First-principles data

- Se2 V1, Br_Se in a sheet, 7.14% Br substitution: PBEsol DOS within ~0.4 eV of EF 0.542 states/eV per atom, near-EF spin polarization 2.22 %, cell spin magnetic moment 3.592 μB
- MgZnCl4, sheet: HSE03 calculated energy gap 6.0 eV
- Al1 In2 N3 (100) surface in Cmc2₁, orthorhombic, film 10.3 angstroms in thickness: PBE surface energy σ 1.4 J/m^2
- Al1 Ga2 O6 Sc1 in R3, rhombohedral: PBEsol a 5.025 Å, c-axis length 13.60 Å
- Pd2GeSi in Pmn21: MACE-MPA-0 (machine-learned potential) wavenumber of the lowest-lying optical phonon at the Brillouin zone centre (negative if imaginary) 80.65 cm⁻¹
- NaCl-type SrO: PBE ΔEf -2.7 eV/atom [experiment: formation enthalpy = -592 kJ/mol, or -3.07 eV/atom (298 K)]
- Ge3 N4 in I4̄3d, cubic: PW91 calculated largest energy gap near the Fermi level 1.918 eV, calculated highest occupied to lowest unoccupied eigenvalue gap 1.918 eV
- C3 Si4 Sn1 in P3m1, trigonal: PET-MAD-S 1.6 (machine-learned potential) G_VRH 92.83 GPa, VRH Young's modulus 229.8 GPa, elastic stiffness coefficient c11 251.9 GPa, elastic stiffness coefficient c12 87.92 GPa, elastic stiffness coefficient c13 70.89 GPa, elastic stiffness coefficient c33 362.8 GPa
- Ga1 In1 N4 Sc2 in Cmmm, orthorhombic: PBE cell volume per atom 12 Å³/atom
- In1 N3 Sc2, film, in (001) orientation,, slab thickness ca. 10 Å, Miller indices {110} referred to the underlying cubic lattice: r2SCAN electron affinity (EA) 2.9 eV
- Ga1 In1 N2 in P3m1, trigonal: LDA (remark: doubtful) calculated largest energy gap near the Fermi level 0.437 eV [experiment: In0.5Ga0.5N (alloy, wurtzite, P63mc): band gap = 1.75 eV (film, 295 K, optical absorption)]
- Mn2 Nd1 Si2 in I4/mmm, tetragonal: r2SCAN+rVV10 DOS within ~0.4 eV of EF 0.653 states/eV per atom, near-EF spin polarization -16.37 %, largest atomic spin magnetic moment 2.978 μB [experiment: ordered moment = 2.83 μB (for Nd, 1.6 K, neutron diffraction)]
- Ge7 Si2 Sn1 in Cm, monoclinic: PBEsol DOS within ~0.4 eV of EF 0.065 states/eV per atom
- Al1 As1 B1 Bi1 in R3m, rhombohedral: HSE06@PBE calculated energy gap 0.9 eV
- Al2 N1 P1, freestanding sheet: revTPSS IP 4.6 eV
- WC-type NbN in P6̄m2, hexagonal, O_N, 1 in every 18 substituted: MACE-MPA-0 (machine-learned potential) substitution energy -0.7 eV